compound  symmetry  case  method  remark  volume per atom [A^3/atom]  measured
RuIn3  P42/mnm  +1.5% biaxial strain in the (110) plane  HSE06  -  22.8  -
Ru5Pt4  I4/mmm  +1% uniaxial strain along [110]  PBEsol  -  14.1  -
NbSiC<sub>2</sub>  R3m, No. 160  -  r2SCAN+rVV10  -  12.7  -
CuBSSe  Cc  -  PBEsol  -  15.1  -
Mg<sub>7</sub>ZnO<sub>8</sub>  R-3m, No. 166  -  MACE-MPA-0 (machine-learned potential)  -  9.7  -
BeCdSnSiP4  I-4  -  MACE-MPA-0 (machine-learned potential)  -  21.2  -
W<sub>3</sub>MoS<sub>8</sub>  Imm2, No. 44  -  r2SCAN+rVV10  -  18.1  -
K2NiF4-type strontium orthostannate  I4/mmm, No. 139  uniaxial strain ε = -3% along [110]  HSE06  -  14.6  -
1T-TaS2  P-3m1  -  rev-vdW-DF2  -  19.1  TaS2 (Fmm2): volume = 35.06 Å³/atom (diffraction)
MgZn4STe4  I-4m2  -  SevenNet-l3i5 (machine-learned potential)  -  28.5  -
Cr8InGa  P4/m  -  PBEsol  -  12.5  -
WCu<sub>3</sub>  Immm, No. 71  -  EAM (force field)  -  13.3  -
In<sub>5</sub>GaNAs<sub>5</sub>  Cm, No. 8  -  r2SCAN  -  25.0  -
PdCo2PtGe2  P3m1  -  PBEsol  -  13.3  -
C4H4S2  P21  -  rVV10  -  13.8  -
Pd<sub>3</sub>NiCu<sub>2</sub>  P4/mmm, No. 123  -  PBEsol  -  12.9  -
C4H6O2  P21/c  -  r2SCAN+D3(BJ)  -  8.4  volume = 8.96 Å³/atom (180 K, diffraction)
uranium antimonide  Pm-3m, No. 221  -  MS0  -  24.5  USb (Fm-3m): volume = 29.45 Å³/atom (diffraction)
C<sub>4</sub>H<sub>7</sub>BrINTe<sub>2</sub>  Cc, No. 9  uniaxial strain ε = -1% along [001]  HSE06  -  18.4  -
Mg8TiSi3S16  Pm  -  r2SCAN  -  20.2  -
cerium gallate  Pm-3m, No. 221  -  r2SCAN  -  11.5  -
Nb<sub>3</sub>Mo<sub>13</sub>  Amm2, No. 38  -  r2SCAN  -  16.0  -
Mg4SnSiO8  P3m1  -1% uniaxial strain along [1-100]  rigid-ion Morse (force field)  doubtful: this method may have relaxed the cell to another structure than the given one  11.6  -
Sn<sub>2</sub>Zn<sub>2</sub>SeTe<sub>3</sub>  Cm, No. 8  -  PET-MAD-S 1.6 (machine-learned potential)  -  27.8  -
PuTl<sub>3</sub>  Pm-3m, No. 221  (111) plane strained biaxially by +3%  HSE06  -  28.4  -
Al4SiC4  P63mc  -  r2SCAN  -  11.2  volume = 11.20 Å³/atom (298 K, diffraction)
NbMoCr3C2  Cm  -  PET-MAD-S 1.6 (machine-learned potential)  -  10.8  -
CoNiFe6  Cmmm  -  HSE06  -  12.0  -
C<sub>2</sub>P<sub>2</sub>O<sub>6</sub>S<sub>2</sub>  C2/c, No. 15  at 6 GPa  rVV10  -  12.7  -
sodium zinc antimonide  P4/nmm, No. 129  (001) plane strained biaxially by +3%  PBEsol  -  24.7  unstrained NaZnSb (P4/nmm): volume = 24.61 Å³/atom (diffraction)
magnesium oxide  Pm-3m, No. 221  at 12 GPa  MACE-MPA-0 (machine-learned potential)  -  8.5  MgO (Fm-3m) at ambient pressure: volume = 9.34 Å³/atom (300 K, diffraction)
indium vanadate  Cmcm, No. 63  at 15 GPa  r2SCAN  -  10.8  InVO4 (Cmcm) at ambient pressure: volume = 13.53 Å³/atom (diffraction)